## C9H8O4 in P-1
r2SCAN+rVV10 results
volume: 9 Å³ per atom
measured: volume 10.05 Å³/atom (150 K, diffraction)

## C12H8Br2O2S in C2/c
r2SCAN+rVV10 results
volume: 12 Å³ per atom